How well do first-principles methods describe KNO3-IV?

### Density
| source | value | notes |
|---|---|---|
| r²SCAN | 2.4 g/cm³ | calculated |
| r2SCAN+rVV10 | 2.26 g/cm³ | calculated |
| LDA | 2.422 g/cm³ | calculated |
| experiment | 2.09 g/cm³ | 298 K |

### Cohesive energy
| source | value | notes |
|---|---|---|
| r2SCAN+rVV10 | 3.94 eV/atom | calculated |
| r²SCAN | 3.89 eV/atom | calculated |
| experiment | 1804.1 kJ/mol, or 3.7396 eV per atom | enthalpy of atomisation at 298.15 K |

### Formation energy
| source | value | notes |
|---|---|---|
| r²SCAN | -1.057 eV/atom | calculated |
| r2SCAN+rVV10 | -1.11 eV/atom | calculated |
| experiment | -494.63 kJ/mol, or -1.0253 eV/atom | formation enthalpy, 298.15 K |
| experiment | -492.5 kJ/mol, or -1.021 eV/atom | formation enthalpy, 298 K |
| experiment | -494.5 kJ/mol, or -1.025 eV/atom | formation enthalpy, 298.15 K, National Bureau of Standards evaluation of thermochemical measurements |
| experiment | -495 kJ/mol, or -1.03 eV/atom | formation enthalpy, orthorhombic |